Ta4AlC3 MAX phase: theory against experiment

Lattice constant c
- calculated, DFT (r2SCAN): 24.17 Å
- calculated, AM05: 24.09 Å
- calculated, hybrid DFT (HSE06): 24.12 Å
- calculated, vdW-DF-cx: 24.14 Å
- calculated, r2SCAN+D3: 24.07 Å
- calculated, DFT-PBEsol: 24.07 Å
- calculated, r2SCAN+D4: 24.12 Å
- calculated, PBE0: 24.09 Å
- calculated, vdW-DF2: 24.52 Å
- calculated, vdW-DF3-opt2: 24.14 Å
- calculated, BEEF-vdW: 24.26 Å
- calculated, LAK: 24.32 Å
- calculated, HSE06+D3: 23.82 Å
- calculated, DFT (LDA): 23.89 Å
- lab: 24.12 Å (α (413 MAX phase))

Band gap
- calculated, r2SCAN+SOC: 0.00 eV
- calculated, hybrid DFT (HSE06): 0.00 eV
- calculated, DFT-PBE: 0.00 eV
- calculated, OFR2: 0.00 eV
- calculated, DFT-PBEsol: 0.00 eV
- calculated, r2SCAN+rVV10: 0.00 eV
- calculated, rev-vdW-DF2: 0.00 eV
- calculated, DFT (LDA): 0.00 eV
- calculated, DFT (r2SCAN): 0.00 eV
- lab: 0 eV (β, metallic, no gap)

Bulk modulus
- calculated, hybrid DFT (HSE06): 254 GPa
- calculated, optB86b-vdW: 243 GPa
- calculated, rev-vdW-DF2: 242 GPa
- calculated, PBEsol, Reuss's bound at 300 K, on the crystal relaxed again in that: 240 GPa
- calculated, revPBE: 229 GPa
- calculated, DFT (LDA): 259 GPa
- calculated, DFT-PBE: 235 GPa
- calculated, optB88-vdW: 236 GPa
- calculated, RPBE: 227 GPa
- calculated, DFT-PBEsol: 249 GPa
- calculated, OFR2: 247 GPa
- calculated, BEEF-vdW: 237 GPa
- calculated, revTPSS: 249 GPa
- calculated, the RPA on the bulk modulus (on r2SCAN's orbitals): 246 GPa
- lab: 261 GPa (powder, anvil cell compression)